Computed values

1. Sr₄ZnCdSi₄O₂S₁₂ [P4̄, No. 81], +1% axial strain in the [100] direction: r2SCAN meta-GGA calculated smallest valence-to-conduction band gap at the same k-point 3.823 eV
2. beta-acetonitrile (C2H3N) [Cmc21]: M06 calculated smallest valence-to-conduction band gap at the same k-point 9.169 eV
3. SiBi₄Te₇ [P3̄m1, No. 164], (0001) biaxial strain, ε_∥ = +1.5%, ε_⊥ = 0: r2SCAN+rVV10 calculated smallest valence-to-conduction band gap at the same k-point 0.741 eV
4. β-HgS [F4̄3m, No. 216]: HSE06+D3(BJ) calculated smallest valence-to-conduction band gap at the same k-point 0.469 eV, total-energy difference E − E_P3221 5.44 meV per atom; vs experiment: HgS (F-43m): optical gap 0.54 eV (film, absorption edge from transmission and reflection)
5. BaCa₃S₄ [Cmmm, No. 65]: DFT-LDA calculated smallest valence-to-conduction band gap at the same k-point 2.001 eV
6. Nb4Ir4Ga2BiSb [I-4], +4.5% shear strain between [110] and [001]: r2SCAN+SOC calculated smallest valence-to-conduction band gap at the same k-point 0.615 eV
7. YbOCl [R-3m], -3% uniaxial strain along [11-20], other dimensions held: rev-vdW-DF2 (remark: 4f levels left out) calculated smallest valence-to-conduction band gap at the same k-point 4.896 eV
8. MgB₄ [Pnma, No. 62]: r2SCANh calculated smallest valence-to-conduction band gap at the same k-point 1.319 eV